We ran Stillinger-Weber (force field) on HgZnS2 [R3m, No. 160] (remark: without LO-TO splitting) and found that its ω_max(Γ) is 450 1/cm.
When RhAl2 [Fm-3m, No. 225] is calculated with PET-OMat-S (machine-learned potential) (remark: without LO-TO splitting), the ω_max(Γ) is 294 1/cm.
When SbNbAs2I2 [Imm2] is calculated with PET-OMAD-S (machine-learned potential) (remark: without LO-TO splitting), the ω_max(Γ) is 258 1/cm.
When B2 TiRu [Pm-3m] is calculated with BLYP (remark: without LO-TO splitting), the ω_max(Γ) is 186 1/cm.
When La2Sc2InN5 [C2/m] is calculated with PET-OMat-S (machine-learned potential) (remark: without LO-TO splitting), the ω_max(Γ) is 549 1/cm.
We ran SevenNet-l3i5+D3(BJ) (machine-learned potential) on rutile SnO2 [P4_2/mnm, No. 136] (-2% [001] uniaxial strain) (remark: without LO-TO splitting) and found that its ω_max(Γ) is 748 1/cm. In experiments on unstrained SnO2 (rutile (cassiterite), P42/mnm), the highest zone-centre phonon is 773 cm⁻¹ (Raman).
When La2RuTiO6 [Fm-3m, No. 225] is calculated with SevenNet-l3i5 (machine-learned potential) (remark: without LO-TO splitting), the ω_max(Γ) is 787 1/cm.
When Ag2ClBr [R-3m] (-1.5% biaxial strain in the (0001) plane) is calculated with GGA-PBE (remark: without LO-TO splitting), the ω_max(Γ) is 152 1/cm.
We ran rigid-ion Morse (force field) on Mg2SnGeO6 [R3] (at 4 GPa) (remark: without LO-TO splitting) and found that its ω_max(Γ) is 825 1/cm.
When GaAlP2 [P3m1, No. 156] (-0.8% [0001] uniaxial strain) is calculated with r²SCAN (remark: without LO-TO splitting), the ω_max(Γ) is 444 1/cm.
We ran PET-OMat-S (machine-learned potential) on Cu2In5 [I4/mmm] (remark: without LO-TO splitting) and found that its ω_max(Γ) is 137 1/cm.
When Pb2AsPS6 [C2/m, No. 12] is calculated with PET-MAD-S 1.6 (machine-learned potential) (remark: without LO-TO splitting), the ω_max(Γ) is 281 1/cm.
When SnGe3 [P-3m1, No. 164] is calculated with GFN1-xTB (tight binding) (remark: without LO-TO splitting), the ω_max(Γ) is 246 1/cm.
When Mg2AsI [R3m] (on the lattice of Mg2AsBr) is calculated with PBE+D3(BJ) (remark: without LO-TO splitting), the ω_max(Γ) is 364 1/cm.
We ran SevenNet-0 (machine-learned potential) on BaCa2Ti3O9 [Cmmm, No. 65] (remark: without LO-TO splitting) and found that its ω_max(Γ) is 794 1/cm.
When PdO2 [I4_1/amd, No. 141] is calculated with MACE-MPA-0 (machine-learned potential) (remark: without LO-TO splitting), the ω_max(Γ) is 498 1/cm.
We ran revPBE on L10 VIr (biaxially strained by +1.5% in the (001) plane) (remark: without LO-TO splitting) and found that its ω_max(Γ) is 219 1/cm.
When Ti2WCoSi4 [Pm, No. 6] is calculated with MACE-MPA-0 (machine-learned potential) (remark: without LO-TO splitting), the ω_max(Γ) is 413 1/cm.
When Sb2Te3 [R-3m, No. 166] (-0.75% [11-20] uniaxial strain) is calculated with LDA (remark: without LO-TO splitting), the ω_max(Γ) is 168 1/cm. Measurements on unstrained Sb2Te3 (rhombohedral, R-3m) find a highest zone-centre phonon of 165 cm⁻¹ (Raman spectroscopy).
We ran SevenNet-0 (machine-learned potential) on KLiTaNbO6 [R3, No. 146] (remark: without LO-TO splitting) and found that its ω_max(Γ) is 898 1/cm.
When CsI [Fm-3m] (-1.5% biaxial strain in the (001) plane) is calculated with MACE-MPA-0 (machine-learned potential) (remark: without LO-TO splitting), the ω_max(Γ) is 72 1/cm. In experiments on unstrained CsI (Pm-3m), the highest zone-centre phonon is 63.71 cm⁻¹ (measured phonon dispersion).
When LiBiBr4 [R-3m] is calculated with PBE+D3(BJ) (remark: without LO-TO splitting), the ω_max(Γ) is 222 1/cm.
We ran PET-OMat-S (machine-learned potential) on Hg4ZnS2Te3 [R3m, No. 160] (remark: without LO-TO splitting) and found that its ω_max(Γ) is 250 1/cm.
We ran SevenNet-0 (machine-learned potential) on Sc3C2Br [P-3m1, No. 164] (remark: without LO-TO splitting) and found that its ω_max(Γ) is 554 1/cm.